{"formula": "AsSbNP", "sg": "P3m1", "case": "in the InSbNP lattice", "xc": "WC", "density of states within about 0.2 eV of the Fermi level [states/eV per atom]": 0.331, "mean Fermi velocity [10⁵ m/s]": 4.687}
{"formula": "Nb3Mo3CoAg", "sg": "R3", "case": "under biaxial strain of +0.75% in the (0001) plane", "xc": "GGA-PBE", "lattice constant a [Å]": 7.203, "lattice constant c [Å]": 8.709, "density [g/cm³]": 9.337, "mean distance to the nearest neighbour [Å]": 2.552, "shortest distance from Ag to its first shell of neighbours [Å]": 2.840, "longest distance from Ag to its first shell of neighbours [Å]": 2.869}
{"formula": "Mg2CoAg", "sg": "P4/mmm", "xc": "PET-OMat-S (machine-learned potential)", "elastic constant C44 [GPa]": 54.60, "Poisson's ratio (Hill average)": 0.302, "longitudinal speed of sound in a polycrystal [km/s]": 4.660, "transverse speed of sound in a polycrystal [km/s]": 2.484, "elastic Debye temperature [K]": 327.3}
{"formula": "GeSi3", "sg": "P3m1", "case": "-1.5% biaxial strain in the (0001) plane", "xc": "DFT-LDA", "computed band gap [eV]": 0.26}
{"formula": "VMoN2", "sg": "P4/mmm", "case": "at 9 gigapascals", "xc": "GGA-PBEsol", "remark": "doubtful", "mean Fermi velocity [10⁵ m/s]": 4.055, "largest spin moment on one atom [μB]": 0.311}
{"formula": "Ga2ScB3N6", "sg": "P3m1", "xc": "HSE", "computed band gap [eV]": 2.55}
{"formula": "NaCuO", "sg": "I4/mmm", "case": "-4.5% biaxial strain in the (100) plane", "xc": "GGA-PBE", "energy relative to the unstrained cell [meV/atom]": 17.55, "mean in-plane stress, positive in tension [GPa]": -4.074}
{"formula": "MnV2O4", "sg": "Fd-3m", "xc": "GGA-PBEsol", "volume [Å³/atom]": 10.6, "observed": "volume 11.04 Å³/atom (diffraction)"}
{"formula": "In5AlP6", "sg": "Pm", "case": "under biaxial strain of -2% in the (001) plane", "xc": "PET-MAD-S 1.6+D3(BJ) (machine-learned potential)", "energy relative to the unstrained cell [meV/atom]": 9.077, "mean in-plane stress, positive in tension [GPa]": -3.062}
{"formula": "PdSe", "sg": "P63/mmc", "xc": "PET-MAD-S 1.6 (machine-learned potential)", "lowest optical phonon at the zone centre (negative if imaginary) [cm⁻¹]": 82.82}
{"formula": "kesterite Cu2ZnSnSe4", "sg": "I-4", "xc": "GGA-PBEsol", "volume [Å³/atom]": 22.6, "observed": "Cu2ZnSnSe4 (I-42m): volume 22.93 Å³/atom (diffraction)"}
{"formula": "Zn2PbSn", "sg": "Pm", "xc": "MACE-MPA-0 (machine-learned potential)", "remark": "doubtful", "shear modulus (Hill average) [GPa]": 9.60, "Young's modulus (Hill average) [GPa]": 26.79, "Poisson's ratio (Hill average)": 0.396, "longitudinal speed of sound in a polycrystal [km/s]": 2.601, "transverse speed of sound in a polycrystal [km/s]": 1.081, "elastic Debye temperature [K]": 127.9}
{"formula": "Nb2O5", "sg": "Pbam", "xc": "CHGNet 0.3.0 (machine-learned potential)", "remark": "doubtful: it relaxed to a cell whose proportions differ from the given one's by over 8%", "volume [Å³/atom]": 18.5, "observed": "Nb2O5 (C2/c): volume 11.91 Å³/atom (diffraction)"}
{"formula": "CuAu-type InGaAs2", "xc": "PBE+D3(BJ)", "volume [Å³/atom]": 26.0}
{"formula": "ScB3N4", "sg": "Pmm2", "case": "in the AlB3N4 lattice", "xc": "PBE+D3(BJ)", "density of states within about 0.2 eV of the Fermi level [states/eV per atom]": 0.165}
{"formula": "indium metal", "sg": "Pm-3m", "xc": "RPBE+D3", "volume [Å³/atom]": 29.1, "observed": "In (I4/mmm): volume 26.02 Å³/atom (diffraction)"}